First-principles data

## Ba3Cr2O8 (barium chromate(V)) (R-3m)
PBEsol results
mean atomic volume: 15.2 Å^3/atom
expt.: volume 15.68 Å³/atom (296 K, diffraction)

## Mg2SnSiN4 (Ama2)
PET-OMat-S (machine-learned potential) results
mean atomic volume: 12.6 Å^3/atom

## Hf2S3Se (R3m), on the lattice of Mo2S3Se
r2SCAN+D3(BJ) results
density of states within about 0.4 eV of the Fermi energy: 0.387 states/eV per atom

## V5Ta (P-62m)
WC results
density of states within about 0.2 eV of the Fermi energy: 1.630 states/eV per atom

## LuFe2CoC (P4/mmm), on the lattice of ScFe2CoC
rVV10 results
remark: doubtful: a control may not isolate what it is meant to, or may not be quite as described
density of states within about 0.2 eV of the Fermi energy: 1.014 states/eV per atom
spin polarisation of the electronic states near the Fermi level: -19.36 %

## Zr3W2 (I4/mmm), uniaxial strain ε = -1.6% along [001]
BLYP results
calculated energy band gap: 0.00 eV

## gamma-Nb4N3 (I4/mmm), uniaxial strain ε = +0.75% along [110]
r²SCAN results
density of states within about 0.2 eV of the Fermi energy: 0.366 states/eV per atom
strain energy per atom: 0.823 meV atom⁻¹
uniaxial stress (tension positive): 2.974 GPa

## MgCdSi2As4 (Aem2)
PET-MAD-S 1.6 (machine-learned potential) results
E_f: -0.26 eV per atom

## Ta3ZnN (Cmcm)
HSE06 results
E_f: -0.60 eV per atom

## Lu4CGa2 (I4/mmm)
r²SCAN results
E_f: -0.57 eV per atom

## NbTiMoSe6 (P3m1), with the lattice vectors of NbTiMoS6
r2SCAN+rVV10 results
density of states within about 0.2 eV of the Fermi energy: 0.390 states/eV per atom

## ordered Si0.25Ge0.75 (P3m1), (0001) in-plane biaxial strain of +3%
HSEsol results
calculated minimum vertical band gap: 0.269 eV